First-principles data

Within AMSET (on HSE06's bands), Cu2Se (space group No. 29) (wavelength: 980, thickness: 1500, diameter: 20, bias: 2, gap: HSE06, bands: hse06) is found to have an electron mobility (μe) in the PD of 83.7 cm²/(V s) and a hole mobility in the photodiode of 145.0 cm²/(V s). Within r²SCAN, Os2B (space group P63/mmc) is found to have a modulus of rigidity of 212 GPa and a Young's modulus of elasticity of 538 GPa. Within r²SCAN, the (102) face of Si13As9 (space group No. 10) (remark: may be polar) is found to have a γ_surf of 0.4 J/m^2. AlSiS3 (space group No. 12) was studied in r²SCAN, where its mass per unit volume equals 2.50 g/cm3, its decomposition energy ΔEd (compound minus competing phases) equals 49 meV per atom and its cohesive energy (E_coh) equals 4.33 eV atom⁻¹. Within HSE06, Ca2HgCdS4 (space group No. 166) is found to have a calculated energy gap of 2.7 eV. Cu2MgHfO4 (space group C2/m) was studied in r²SCAN+U, where its heat of formation equals -2.4 eV atom⁻¹. Within r²SCAN, Sr2Nd4Y2Bi4O6Te (space group No. 139) (remark: 4f levels left out) is found to have a calculated energy gap of 0.0 eV. InSn4Bi4Sb3 (space group No. 156) was studied in r²SCAN+rVV10, where its total magnetic moment per atom equals 0.0 μB/atom. Within Boltzmann equation in PET-MAD, on a structure that the potential relaxed and DFT didn't, CaBeAsF (space group P4/nmm) (temperature: 300) is found to have a coherence fraction κC/κL at 300 K (MLIP, BTE) of 1.79 %, a 4ph share of the total scattering rate of heat-carrying phonons at 300 K (phonon BTE with an ML potential) of 8.0 %, a κ-weighted median phonon MFP (MLIP, BTE, 300 K) of 17.8 nm, a κ_lat (a axis, 300 K, MLIP-BTE) of 13.03 W/m-K, a κph,b (300 K, MLIP + BTE) of 13.03 W/m-K and a c-axis lattice thermal conductivity at 300 K from the Boltzmann transport equation with a machine-learned potential of 5.82 W/m-K. Within HSE06, ordered Rb0.75Li0.25Br (space group No. 59) is found to have a calculated energy gap of 5.1 eV. The (001) surface of CaMn4O5 (space group I4/m) was studied in r²SCAN+U, where its γ_surf equals 0.7 J/m^2. Au2In2Mo9Se11 (space group No. 15) was studied in HSE06, where its volume per atom equals 22 Å³/atom. MgAl2SnSb4 (space group No. 82) was studied in r²SCAN+rVV10, where its B0 equals 49 GPa. Within r²SCAN, Cu64O (space group No. 38) is found to have a volume per atom of 11 Å³/atom. Within HSE06, InS4 (space group No. 82) is found to have a volume per atom of 39 Å³/atom. NiPtO3 (space group No. 161) (temperature: 300) was studied in Boltzmann equation in r²SCAN+U (remark: without scattering by spins), where its average lattice thermal conductivity at 300 K (r2SCAN+U) equals 42.7 W/m-K, its minimum over directions of the lattice thermal conductivity κl at 300 K from Boltzmann transport using r2SCAN with a Hubbard U correction equals 41.45 W/m-K and its lattice thermal conductivity anisotropy κ_max/κ_min at 300 K (r2SCAN+U, BTE) equals 1.09. Rb4SnO4 (space group P212121) was studied in r²SCAN, where its volume per atom equals 23 Å³/atom. Experiment gives Rb4SnO4 (P-1) a volume of 22.45 Å³/atom (293 K, diffraction). Fe2TiO5 (space group No. 15) was studied in HSE06, where its heat of formation equals -2.3 eV atom⁻¹. Measurements on Fe2TiO5 (pseudobrookite, Cmcm) find a formation enthalpy of -1753.5 kJ/mol (298 K). Ba4CuGaN4 (space group No. 65) was studied in r²SCAN, where its principal component of the electric field gradient at the gallium nucleus equals -26.58 10²¹ V/m², its EFG asymmetry parameter η at Ga equals 0.01, its pure quadrupole resonance frequency of ⁶⁹Ga equals 54.95 MHz and its CQ(⁶⁹Ga) equals 109.89 MHz. Within HSE06, CsKHg2Cd4Te7 (space group No. 35) is found to have a total magnetic moment per atom of 0.0 μB/atom. LiAlGe6 (space group No. 2) was studied in r²SCAN+rVV10, where its heat of formation equals -0.1 eV atom⁻¹. LaIrO3 (space group No. 63) (temperature: 300) was studied in Boltzmann equation in PET-MAD, on a structure that the potential relaxed and DFT didn't, where its direction-averaged lattice thermal conductivity at 300 K from the phonon BTE with a machine-learning interatomic potential equals 16.63 W/m-K, its lattice thermal conductivity along the most conductive direction at 300 K from the Boltzmann transport equation with a machine-learned potential equals 23.09 W/m-K, its lowest directional lattice thermal conductivity at 300 K from the Boltzmann transport equation with a machine-learning interatomic potential equals 11.34 W/m-K, its MLIP-based Boltzmann-transport lattice thermal conductivity anisotropy (highest/lowest direction) at 300 K equals 2.04, its κL,avg (300 K, isotopically pure, BTE, MLIP) equals 16.68 W/m-K and its average fractional linewidth Γ/ω at T = 300 K from the phonon BTE with an ML potential equals 1.18 %. Within r²SCAN, ScHfPS2 (space group No. 156) is found to have a mass per unit volume of 4.78 g/cm3, a decomposition energy ΔEd (compound minus competing phases) of 89 meV per atom and a cohesive energy (E_coh) of 5.66 eV atom⁻¹. Within r²SCAN+U, Zn3W3O8 (space group Cm) (remark: the magnetic order is undecided) is found to have a total magnetic moment per atom of 0.0 μB/atom.